Computed values

| Compound | Space group | Functional | Remark | Cell volume per atom [Å^3/atom] | lab value |
|---|---|---|---|---|---|
| Sn3Ge | P3m1 | DFT (r2SCAN) | - | 32.1 | - |
| SiGeO4 | P63mc | rigid-ion Morse (force field) | - | 18.9 | - |
| LiH | Fm-3m | DFT (r2SCAN) | - | 8.0 | volume = 8.45 Å³/atom (diffraction) |
| Al4NiIr2Ru | Pmmm | DFT (r2SCAN) | - | 13.0 | - |
| lautite (CuAsS) | Pnma | DFT (PBE) | - | 20.1 | volume = 19.35 Å³/atom (298 K, diffraction) |
| orthorhombic NiSi | Pnma | DFT (PBEsol) | - | 11.8 | volume = 12.09 Å³/atom (diffraction) |
| InAl7P3As2Sb3 | Pm | DFT (r2SCAN) | - | 24.9 | - |
| Zn2CdMg2Te5 | Imm2 | DFT (r2SCAN) | - | 31.9 | - |
| Al3Li5Ca4 | P2/m | DFT (PBEsol) | - | 23.2 | - |
| hexagonal GaInO3 | P63/mmc | SevenNet-l3i5 (machine-learned potential) | - | 12.0 | volume = 11.42 Å³/atom (diffraction) |
| Sn2Au2ScLu | P-4m2 | DFT (PBE) | - | 23.8 | - |
| B4 MgSe | - | MACE-MPA-0 (machine-learned potential) | - | 27.1 | - |
| PbHfSi4N8 | P1 | SevenNet-l3i5 (machine-learned potential) | - | 11.4 | - |
| cuprite-type Ag2O | - | DFT (r2SCAN) | - | 17.9 | volume = 17.98 Å³/atom (diffraction) |
| CdZnS2 | P3m1 | DFT (PBEsol) | - | 21.9 | - |
| InGaS3 | R-3 | PBEsol+D3(BJ) | - | 19.8 | - |
| InGa5P3Sb3 | Cm | WC | - | 25.4 | - |
| WNiSrBaO6 | F-43m | DFT (PBE) | - | 13.1 | - |
| FeSbAs | Pmn21 | MACE-MPA-0 (machine-learned potential) | - | 17.5 | - |
| MoTa3W4 | Pm | EAM (force field) | - | 16.9 | - |
| NbTaK2O6 | Fm-3m | MACE-MPA-0+D3(BJ) (machine-learned potential) | - | 13.0 | - |
| AgSrAs | P63/mmc | DFT (LDA) | - | 23.3 | volume = 24.55 Å³/atom (diffraction) |
| GeC3 | P-4m2 | DFT (PBEsol) | - | 8.5 | - |
| CuAu-ordered Ga2PAs | - | PET-MAD-S 1.6+D3(BJ) (machine-learned potential) | - | 21.2 | - |
| AgLiS | F-43m | DFT (LDA) | - | 16.5 | - |
| GaLiHf | P-6m2 | PET-OMAD-S (machine-learned potential) | - | 16.4 | - |
| ScV4N5 | P4/mmm | DFT (PBEsol) | - | 15.0 | - |
| WCrN2 | I4mm | SevenNet-l3i5 (machine-learned potential) | - | 10.9 | - |
| ramsdellite MnO2 | Pnma | DFT (PBE) | not the ground state | 10.3 | volume = 9.85 Å³/atom (diffraction) |
| cubic BAs | F-43m | DFT (PBE) | - | 13.9 | volume = 13.63 Å³/atom (diffraction) |
| Ni3Pd2 | Immm | MEAM (force field) | - | 12.6 | - |
| ilmenite-type ZnGeO3 | R-3 | MACE-MPA-0 (machine-learned potential) | - | 10.3 | - |